Computed values

We ran r²SCAN and r²SCAN+rVV10 on Sb4Se3S3 (Pmc21) and found that its na is 4.070, its refractive index for light polarized along the b axis is 3.865 and its refractive index for light polarized along the c axis is 3.007.
When MgZnTeSe (R3m) is calculated with r²SCAN, the ordinary index of refraction no (E ⊥ c) is 2.441 and the refractive index for light polarized along the c axis is 2.356.
We ran r²SCAN on K2SmP2S7 (C2) and found that its refractive index for light polarized at θ = 5° from z and φ = 180° from x is 1.851, its refractive index for light polarized along the b axis is 2.080 and its refractive index for light polarized at θ = 85° from z and φ = 0° from x is 2.144.
We ran r²SCAN on rhombohedral KCdN3O6 (R3) and found that its ordinary index of refraction no (E ⊥ c) is 1.648 and its refractive index for light polarized along the c axis is 1.647.
We ran r²SCAN on orthorhombic NaKGeO3 (Pna2_1) and found that its na is 1.633, its refractive index for light polarized along the b axis is 1.645 and its refractive index for light polarized along the c axis is 1.645.
We ran r²SCAN on triclinic Al2MgTeSe3 (P1) and found that its refractive index for light polarized at θ = 78° from z and φ = −94° from x is 2.297, its refractive index for light polarized at θ = 78° from z and φ = −2° from x is 2.299 and its refractive index for light polarized at θ = 17° from z and φ = 131° from x is 2.338.
When α-quartz SiO2 is calculated with r²SCAN, the ordinary index of refraction no (E ⊥ c) is 1.540 and the refractive index for light polarized along the c axis is 1.549. As measured, it has a refractive index of 1.46 (quartz, single crystal, at 4300 nm, in the basal plane) and a refractive index of 1.544 (α-quartz, along c, electronic long-wavelength limit, extrapolated from dispersion).
We ran r²SCAN and r²SCAN+rVV10 on triclinic ordered Ba2SiTe2.5Se1.5 (P1) and found that its refractive index for light polarized at θ = 69° from z and φ = −61° from x is 2.404, its refractive index for light polarized at θ = 80° from z and φ = −155° from x is 2.443 and its refractive index for light polarized at θ = 23° from z and φ = 92° from x is 2.484.
When La2Bi2Ti3O12 (Fmm2) is calculated with r²SCAN, the na is 2.408, the refractive index for light polarized along the b axis is 2.357 and the refractive index for light polarized along the c axis is 2.414.
When rhombohedral WZn2MgO6 (R3) is calculated with r²SCAN, the ordinary index of refraction no (E ⊥ c) is 2.160 and the refractive index for light polarized along the c axis is 2.137.
We ran r²SCAN on monoclinic Zn3Te2Se (Cc) and found that its refractive index for light polarized at θ = 47° from z and φ = 0° from x is 2.722, its refractive index for light polarized along the b axis is 2.725 and its refractive index for light polarized at θ = 43° from z and φ = 180° from x is 2.730.
When triclinic BiAs2S4 (P1) is calculated with r²SCAN and r²SCAN+rVV10, the refractive index for light polarized at θ = 51° from z and φ = 98° from x is 2.883, the refractive index for light polarized at θ = 78° from z and φ = −162° from x is 3.092 and the refractive index for light polarized at θ = 41° from z and φ = −58° from x is 3.278.
We ran r²SCAN on CaAg2SiTe4 (I-42m) and found that its ordinary index of refraction no (E ⊥ c) is 2.731 and its refractive index for light polarized along the c axis is 2.736.
When alpha-PtO2 (P6_3mc) is calculated with r²SCAN and r²SCAN+rVV10, the ordinary index of refraction no (E ⊥ c) is 3.100 and the refractive index for light polarized along the c axis is 1.892.
We ran r²SCAN on orthorhombic InAsSe3 (Cmc2_1) and found that its na is 3.878, its refractive index for light polarized along the b axis is 2.993 and its refractive index for light polarized along the c axis is 3.450.
When trigonal Mo2WSe2S4 (P3m1) is calculated with r²SCAN and r²SCAN+rVV10, the ordinary index of refraction no (E ⊥ c) is 3.782 and the refractive index for light polarized along the c axis is 2.284.
We ran r²SCAN and r²SCAN+rVV10 on monoclinic C2H9Ag2N2S3Sb (Pc) and found that its refractive index for light polarized along the b axis is 1.976, its refractive index for light polarized at θ = 50° from z and φ = 180° from x is 2.249 and its refractive index for light polarized at θ = 40° from z and φ = 0° from x is 2.325.
When LBO (LiB3O5) (Pna2_1) is calculated with r²SCAN, the na is 1.576, the refractive index for light polarized along the b axis is 1.620 and the refractive index for light polarized along the c axis is 1.607. Measurements on it find a refractive index of 1.6053 (single crystal, at 1079 nm, biaxial crystal) and a refractive index of 1.6 (single crystal).
We ran r²SCAN and r²SCAN+rVV10 on tetragonal WOF4 (I4) and found that its ordinary index of refraction no (E ⊥ c) is 1.567 and its refractive index for light polarized along the c axis is 1.763.
When CuBO2 (I-42d) is calculated with r²SCAN, the ordinary index of refraction no (E ⊥ c) is 2.074 and the refractive index for light polarized along the c axis is 2.087.
We ran r²SCAN on orthorhombic ZnCa2As2 (Cmc2_1) and found that its na is 3.056, its refractive index for light polarized along the b axis is 3.019 and its refractive index for light polarized along the c axis is 3.019.
We ran r²SCAN on orthorhombic GaBaF5 (P2_12_12_1) and found that its na is 1.517, its refractive index for light polarized along the b axis is 1.528 and its refractive index for light polarized along the c axis is 1.537.
When LiIO3 (Pna21) is calculated with r²SCAN, the na is 1.811, the refractive index for light polarized along the b axis is 1.830 and the refractive index for light polarized along the c axis is 1.698. As measured, LiIO3 (P63) has a refractive index of 1.86 (at 1060 nm, in the basal plane). As measured, LiIO3 (hexagonal, P63) has a refractive index of 1.7062 (single crystal, at 2000 nm, along c, 298 K).
We ran r²SCAN and r²SCAN+rVV10 on triclinic Ag2SrSiSe3S (P1) and found that its refractive index for light polarized at θ = 53° from z and φ = 146° from x is 2.416, its refractive index for light polarized at θ = 37° from z and φ = −29° from x is 2.589 and its refractive index for light polarized at θ = 88° from z and φ = −122° from x is 2.678.